Calculated properties

- O4SiZr in F-43m, cubic, fixed GeSiO4 cell: HSEsol calculated bandgap energy 6.7 eV [experimental value: unstrained O4SiZr (body-centred tetragonal, I41/amd): band gap 6.5 eV (approximate experimental value)]
- S3SeZr2 in P3m1, trigonal, fixed Mo2S3Se cell: r²SCAN+rVV10 calculated bandgap energy 0.0 eV
- Al2Ga3InP6 in Pm, monoclinic, +0.5% uniaxial deformation along [010]: DFT-PBE calculated bandgap energy 1.5 eV
- Pb2HfSnO6 in Pmm2, +3.6% biaxial strain in the (001) plane, other dimensions held: HSE06@PBE calculated bandgap energy 3.1 eV
- CsO6V2Y in P4/mmm, tetragonal: DFT-PBE calculated bandgap energy 0.0 eV
- AlGaInN3 in P3m1, trigonal: HSE06@PBE calculated bandgap energy 1.8 eV
- Al3As4In in P2/m, monoclinic: DFT (r2SCAN) calculated bandgap energy 0.0 eV
- AlGaIn2O6 in P-6m2, hexagonal: RPBE calculated bandgap energy 2.0 eV
- Ag2Nb8O21 in C2/m, monoclinic: HSE06@PBE calculated bandgap energy 3.7 eV
- CoOPdS in R3m, rhombohedral: DFT-PBEsol calculated bandgap energy 0.0 eV
- Al2LaLuO6 in Imm2, orthorhombic, fixed LaScAl2O6 cell: DFT-PBE calculated bandgap energy 4.5 eV
- rutile-type O2Zr, -2.4% equibiaxial strain in (100): HSE06@PBE calculated bandgap energy 5.5 eV [experimental value: O2Zr (phase not stated): band gap 5.8 eV (gate oxide)]
- GeMgN2 in Pna21, orthorhombic, fixed MgSiN2 cell: HSE06@PBE calculated bandgap energy 4.9 eV [experimental value: GeMgN2 (Pna21): band gap 4.28 eV (film, optical transmittance)]
- O8TiZr3 in I-42m, tetragonal: DFT-PBE calculated bandgap energy 3.4 eV
- Ba3O9Sn2Zr in P4/mmm, tetragonal, +0.5% uniaxial deformation along [001]: HSE06@PBE calculated bandgap energy 3.1 eV
- Bi4GeSe8Sn, two-dimensional structure: DFT-PBE calculated bandgap energy 0.0 eV
- MoSTe in Cm: PBE0@PBE calculated bandgap energy 1.7 eV
- MoN2V in R-3m, rhombohedral, fixed ZrMoN2 cell: DFT (r2SCAN) (remark: doubtful) calculated bandgap energy 0.0 eV
- F2NaTl in R-3m, rhombohedral, fixed KNaF2 cell: DFT-PBEsol calculated bandgap energy 2.4 eV
- IrMgO6Sr2 in Fm-3m, cubic, -3.6% equibiaxial strain in (001): DFT-PBE (remark: not the ground state) calculated bandgap energy 0.0 eV
- antiperovskite OSnSr3, -3% uniaxial deformation along [110]: DFT-PBE calculated bandgap energy 0.0 eV
- AlGaInP3 in P3m1, trigonal: GW (G0W0 from PBE) calculated bandgap energy 1.8 eV
- AsBrRe in P-6m2, hexagonal: DFT (r2SCAN) calculated bandgap energy 0.0 eV
- SeTeZn2 in P3m1, trigonal: HSE06@PBE calculated bandgap energy 1.5 eV [experimental value: ZnSe0.5Te0.5 (alloy, F-43m): band gap 2.3 eV]